crystal  space group  case  theory  remark  result  experiment
SnGe6Si  I-4  +3% biaxial strain in the (001) plane  GFN1-xTB (tight binding)  -  cell volume per atom 25.4 Å3/atom  -
Sr7MgSi4  P-43m  -  PET-OMat-S (machine-learned potential)  -  highest Gamma-point phonon wavenumber of the calculated cell 233.5 cm⁻¹  -
GeNb2SiSb2  P-4m2  -  PET-OMat-S (machine-learned potential)  -  cell volume per atom 19.0 Å3/atom  -
HgAl4As4S  R3m  -  HISS  -  computed smallest valence-to-conduction band gap at the same k-point 2.474 eV; hole effective mass mh* harmonically averaged over directions 0.280 m_0  -
TaRhCu2  I4/mmm  -  PBEsol+DMFT  -  computed E_gap 0.00 eV  -
Y2AuAg  Amm2  -  HSEsol  without LO-TO splitting  maximum zone-center phonon frequency (no LO-TO splitting) 161 cm⁻¹  -
RbK2LaBr6  R3  -  N12-SX  -  computed smallest valence-to-conduction band gap at the same k-point 5.907 eV  -
KAgAlF6  C2  -  r2SCAN meta-GGA  -  average of the 6 shortest interatomic distances from the K site 2.663 Å  -
HfO2  P42/nmc  +1.5% uniaxial strain along [001]  DFT-LDA  -  cell volume per atom 10.7 Å3/atom  unstrained HfO2 (P21/c): volume 11.53 Å³/atom (diffraction)
RhPt3  P4/mmm  -  DFT (PBEsol)  -  average vF 3.257 10⁵ m/s; arithmetic mean of the Voigt and Reuss shear moduli 90.68 GPa; VRH Young's modulus 246.5 GPa; elastic constant C11 419.6 GPa; elastic constant C12 212.7 GPa; elastic constant C13 244.3 GPa  RhPt3 (alloy, Fm-3m): Young's modulus 201.3 GPa (compiled from Darling)
MgNi2Sb  Immm  -  HSE06 hybrid DFT  -  cell volume per atom 14.2 Å3/atom  MgNi2Sb (Fm-3m): volume 13.84 Å³/atom (diffraction)
Y2PtCu  Amm2  -  PET-OMAD-S (machine-learned potential)  -  arithmetic mean of the Voigt and Reuss shear moduli 26.33 GPa; VRH Young's modulus 71.72 GPa; ν (Hill average) 0.362; vL (polycrystal) 3.769 km/s; transverse wave speed cT in a polycrystalline solid 1.753 km/s; θD from elastic constants 212.6 K  -
Fr6Te2SeS  P3  -  PBEsol+SOC  doubtful: it includes the strain energy of another functional's geometry  formation energy per atom -0.92 eV per atom  -
ordered Sn0.5Ge0.125Si0.375  Cm  -  DFT (PBEsol)  -  formation energy per atom 0.12 eV per atom  -
SrYZn2Ga2  P-3m1  -  DFT (PBEsol)  -  cell volume per atom 21.7 Å3/atom  -
Mg5ZnO6  P-3m1  -  r2SCAN meta-GGA  -  cell volume per atom 9.3 Å3/atom  -